PBEsol predicts that cubic MnCo2Zn intermetallic (Fm-3m) has a ΔEf of 0.0 eV atom⁻¹.

r²SCAN predicts that tetragonal Hf3Mn2Ag intermetallic (P4/mmm) (at 15 GPa) (remark: doubtful: two programs disagree under PBEsol) has an extinction coefficient at 589 nm of 2.770, an optical constant n at 193 nm of 1.801 and an extinction coefficient at 193 nm of 2.407.

PBEsol predicts that Ti5VAg8 (Cmmm) (+1.2% biaxial strain in the (001) plane) (remark: not the ground state) has a longest center-to-vertex distance in the Ti coordination polyhedron of 3.283 Å and a perpendicular strain ε⊥ along the (001) normal of -0.734 %.

r²SCAN predicts that SnGe3 (I-42d) has a N(E) within ~0.2 eV of EF of 0.007 states/eV per atom.

r²SCAN gives cubic ErAuAg4 intermetallic (F-43m) (remark: not the ground state) a V/N of 19 A^3/atom.

HSE06+D3 predicts that triclinic C14H10N4O4 (P-1) (at 0.5 GPa) has a theoretical lowest direct bandgap of 4.235 eV.

LDA predicts that orthorhombic SrCuInS3 (strontium copper indium sulfide) (Cmcm) has a theoretical E_gap of 0.5 eV.

HSE06 gives tetragonal Mg5La intermetallic (P4/mmm) a N(E) within ~0.2 eV of EF of 0.370 states/eV per atom.

WC gives cubic RbPbRhF6 (rubidium lead rhodium fluoride) (F-43m) a V/N of 15 A^3/atom.

SevenNet-0 (machine-learned potential) predicts that trigonal HgMg5S4Se2 (P3m1) has a V/N of 25 A^3/atom.

MN15-L predicts that tetragonal NaLi2MoO4 (sodium lithium molybdenum oxide) (I-42m) (on the lattice of NaLi2CrO4) has a N(E) within ~0.2 eV of EF of 0.301 states/eV per atom, a spin polarization near the Fermi level of 100 % and a highest spin magnetic moment among all atomic sites of 0.870 μ_B.

rev-vdW-DF2 gives monoclinic Sr2TeSeS2 (Pm) a N(E) within ~0.2 eV of EF of 0.196 states/eV per atom.

r²SCAN gives Ag5Si (Amm2) (+1% uniaxial strain along [100]) a N(E) within ~0.2 eV of EF of 0.294 states/eV per atom, an energy relative to the unstrained structure of 0.365 meV/atom and a σ (uniaxial, tension positive) of 0.762 GPa.

r²SCAN predicts that tetragonal Sc5MnPd4 intermetallic (P4/mmm) (spins ferromagnetic) has a N(E) within ~0.4 eV of EF of 0.760 states/eV per atom and a spin polarization near the Fermi level of -18.27 %.

PBEsol gives RbMgCrBr6 (P312) (remark: doubtful: two programs disagree under PBEsol) an average electron effective mass of 7.03 m_0.

r²SCAN gives BeMg2Te2Se (Cm) a lowest optical-branch frequency at the BZ center (negative for an imaginary mode) of 37.63 cm-1, an average ε∞ of 5.362 and an isotropically averaged refractive index n(λ → ∞) of 2.316.

mBJ predicts that trigonal BaSr2Ti3O9 (barium strontium titanium oxide) (P-3m1) (+1.6% biaxial strain in the (0001) plane) has a theoretical E_gap of 2.6 eV.

MACE-MPA-0+D3(BJ) (machine-learned potential) predicts that trigonal Hg6Mg2S5Se3 (P3m1) (-1.2% biaxial strain in the (11-20) plane) has an energy relative to the unstrained structure of 1.355 meV/atom and a mean biaxial stress (tension positive) of -0.668 GPa.

SCAN predicts that h-BN (P63/mmc) (+0.5% uniaxial strain along [1-100]) has a theoretical lowest direct bandgap of 4.033 eV. Experiment gives BN (hexagonal (h-BN), P63/mmc) a smallest direct gap of 6.4 eV (film, 300 K, photocurrent spectroscopy).

SevenNet-l3i5 (machine-learned potential) predicts that orthorhombic SrLaAg2Si2 (strontium lanthanum silver silicide) (Pmma) (remark: doubtful: it relaxed to a cell whose proportions differ from the given one's by over 8%) has a V/N of 24 A^3/atom.

MS-B86bl gives tetragonal MgPbBi2 intermetallic (P4/mmm) a N(E) within ~0.2 eV of EF of 0.484 states/eV per atom and an average Fermi velocity of 9.367 10⁵ m/s.

GLLB-SC predicts that α-KrF2 (I4/mmm) has a theoretical lowest direct bandgap of 5.982 eV.

HSE06 gives MgCdZn4P4 (C2/m) a theoretical lowest direct bandgap of 0.926 eV.

PBEsol+D3 gives tetragonal O (P41212) (at 2 GPa) a V/N of 14 A^3/atom.

optPBE-vdW gives hexagonal Zr6PtSe2 (zirconium platinum selenide) (P-62m) a V/N of 21 A^3/atom.

r²SCAN predicts that trigonal AlGa5B2N8 (P3m1) (at 3 GPa) has an a of 3.030 Å, a cell length c of 19.79 Å, a crystal density of 5.373 g/cm³ and an average nearest-neighbour interatomic distance of 1.783 Å.

MACE-MPA-0 (machine-learned potential) gives monoclinic In4AlAs5 (indium aluminum arsenide) (Cm) (+1.5% biaxial strain in the (100) plane, other dimensions held) an energy relative to the unstrained structure of 5.003 meV/atom and a mean biaxial stress (tension positive) of 1.825 GPa.

r2SCAN+SOC predicts that cubic K2PdF6 (potassium palladium fluoride) (Fm-3m) (remark: doubtful) has a directional harmonic mean hole mass ⟨1/mh*⟩⁻¹ of 6.672 m_0.

PET-OMat-S (machine-learned potential) gives tetragonal MgIrLi2 intermetallic (I4/mmm) a V/N of 15 A^3/atom.

PBEsol predicts that rhombohedral InGa3Al4N8 (indium gallium aluminum nitride) (R3m) has a ΔEf of -0.9 eV atom⁻¹.

SOGGA predicts that trigonal CoAg4Cu5 intermetallic (P3m1) has a ΔEf of 0.2 eV atom⁻¹.

LDA predicts that orthorhombic Ru2AlB2 (ruthenium aluminum boride) (Cmmm) (remark: doubtful: it includes the strain energy of another functional's geometry) has a ΔEf of -0.4 eV atom⁻¹.